First-principles data

| compound | symmetry | case | method | remark | result | experiment |
|---|---|---|---|---|---|---|
| Ba2Y2Ag2S2Te3Se | Cm | - | PET-OMAD-S (machine-learned potential) | - | GH 27.18 GPa; aggregate Young's modulus Y (VRH) 68.14 GPa; ω_max(Γ) of the simulation cell 248.7 cm-1; energy relative to the composition-weighted average of BaYAgSSe2 and BaYAgSTe2 in their Cmcm forms 3.268 meV atom⁻¹; Poisson's ratio (Hill) 0.253; polycrystalline longitudinal elastic wave velocity vl 3.686 km/s | - |
| ThCr2Si2-type Ni2BaAs2 | - | - | PBEsol | - | bulk resistivity × MFP, c direction 22.53 10⁻¹⁶ Ω m² | - |
| Te | R-3, no. 148 | at 1 GPa | PBEsol | - | volume 32 Å^3/atom | Te (P3121) at ambient pressure: volume 33.94 Å³/atom (diffraction) |
| ZnSc2In | Pmmm | - | MACE-MPA-0 (machine-learned potential) | without LO-TO splitting | ω_max(Γ) 190 cm-1 | - |
| CsK2RbAu2P2 | Pm | -1% biaxial strain in the (001) plane | HSE06 | - | maximum first-shell Rb–neighbour separation r_max 4.181 Å; perpendicular strain ε⊥ along the (001) normal 1.187 % | - |
| Co-Al-Ga compound Co3AlGa2 | P-3m1, no. 164 | - | PET-OMAD-S (machine-learned potential) | - | GH 78.59 GPa; aggregate Young's modulus Y (VRH) 206.1 GPa; ω_max(Γ) of the simulation cell 340.6 cm-1; energy relative to the composition-weighted average of CoAl and CoGa in their Pm-3m forms -3.448 meV atom⁻¹; Poisson's ratio (Hill) 0.311; polycrystalline longitudinal elastic wave velocity vl 5.860 km/s | - |
| SrSb2SnO6 | R3, no. 146 | - | TASK | - | electron band mass 0.92 mₑ | - |
| chalcopyrite BeGeN2 | - | +0.8% biaxial strain in the (001) plane | LDA | - | strain-induced change in total energy 1.078 meV atom⁻¹; direction-averaged in-plane stress σip (positive for tension) 2.810 GPa | - |
| iridium antimonide IrSb2 | Fm-3m, no. 225 | - | r2SCAN | - | formation enthalpy -0.2 eV atom⁻¹ | - |
| Ti7ZrC2N2 | Imm2, no. 44 | - | PBEsol | - | incompressibility 202 GPa | - |
| Zr3Se2S | R32, no. 155 | - | LDA | - | volume 18 Å^3/atom | - |
| Be3HgTe4 | P-43m | - | B3PW91 | - | theoretical bandgap energy 2.1 eV | - |
| cadmium magnesium telluride Cd6MgTe7 | R3m, no. 160 | - | PBEsol | - | second-order elastic constant C13 27.55 GPa; second-order elastic constant C33 65.54 GPa; second-order elastic constant C44 11.89 GPa; Poisson's ratio (Hill) 0.347; polycrystalline longitudinal elastic wave velocity vl 3.257 km/s; polycrystalline shear wave velocity 1.575 km/s | - |
| titanium vanadium silicide TiVSi | P4/nmm, no. 129 | -1% uniaxial strain along [100] | N12 | - | mean density of states in a window of roughly ±0.2 eV centred on EF 0.544 states/eV per atom; strain-induced change in total energy 0.000 meV atom⁻¹; σ (uniaxial, tension positive) 0.007 GPa | - |
| Y-Sc-Zn-Ag compound YScZnAg | F-43m, no. 216 | - | optB88-vdW | - | formation enthalpy -0.3 eV atom⁻¹ | - |
| Ti-Ir-Bi compound Ti6IrBi | Pm-3, no. 200 | +1% biaxial strain in the (001) plane | r2SCAN | without LO-TO splitting | ω_max(Γ) 315 cm-1 | - |
| Pd-Cu compound Pd3Cu | P6_3/mmc, no. 194 | - | HSE06 | - | volume 14 Å^3/atom | - |
| InCd2NaSe2S2 | Fmm2, no. 42 | - | rMS-RPBEl | - | volume 29 Å^3/atom | - |
| Na2CuAg3Cl6 | C2 | - | r2SCAN | doubtful | hole effective mass (harmonic mean over directions) 3.376 mₑ | - |
| CrCo2In | Fm-3m | on the lattice of TiCo2In | PBEsol | - | lowest zone-centre optic mode frequency (negative when imaginary) 176.7 cm-1 | - |
| spinel ZnGa2O4 | Fd-3m | at 3 GPa | revPBE0 | - | theoretical minimum direct band gap 5.437 eV | - |
| Ca-Ni compound CaNi3 | R-3m, no. 166 | - | SevenNet-0 (machine-learned potential) | - | formation enthalpy -0.1 eV atom⁻¹ | - |
| beta-SrBr2 | Fm-3m, no. 225 | - | r2SCAN | without LO-TO splitting | ω_max(Γ) 115 cm-1 | - |
| VFeCoGe | F-43m | - | r2SCAN-L | - | volume 12 Å^3/atom | - |
| TiMg2GeO6 | C2/m, no. 12 | - | LDA+U | - | hole effective mass (harmonic mean over directions) 1.002 mₑ | - |
| rock-salt InP | Fm-3m, no. 225 | -2.25% uniaxial strain along [111], other dimensions held | HSE06 | - | lowest zone-centre optic mode frequency (negative when imaginary) 164.8 cm-1 | - |
| SnCa2GeSe4 | P2/m, no. 10 | - | AK13 | - | hole effective mass (harmonic mean over directions) 0.369 mₑ | - |
| Ti-Pd-Pt compound TiPdPt | P6_3/mmc, no. 194 | - | PBEsol | - | ρ0λ within the basal plane 11.65 10⁻¹⁶ Ω m²; bulk resistivity × MFP, c direction 8.333 10⁻¹⁶ Ω m²; Poisson's ratio (Hill) 0.376; polycrystalline longitudinal elastic wave velocity vl 4.712 km/s; polycrystalline shear wave velocity 2.098 km/s; elastic-constant Debye temperature TD 285.3 K | - |
| Fe2Sr2OSe2F2 | I4/mmm, no. 139 | at 12 GPa | PBEsol+SOC | - | mean density of states in a window of roughly ±0.2 eV centred on EF 0.600 states/eV per atom; max. atomic spin moment ms 2.970 Bohr magnetons; maximum absolute m_orb over all atomic sites 0.033 Bohr magnetons | - |
| Y2Ge2O7 | C2/m | - | HSE06 | - | theoretical minimum direct band gap 5.941 eV | - |
| V-Ni compound V4Ni | C2/m, no. 12 | +3% biaxial strain in the (001) plane, other dimensions held | r2SCAN+rVV10 | - | theoretical bandgap energy 0.0 eV | - |
| Co-Fe-Sn compound Co2FeSn | P4/mmm, no. 123 | - | LDA | - | magnetic moment 1.3 Bohr magnetons per atom | Co2FeSn (Fm-3m): saturation moment per atom 1.295 μB (film, 5 K, magnetometry) |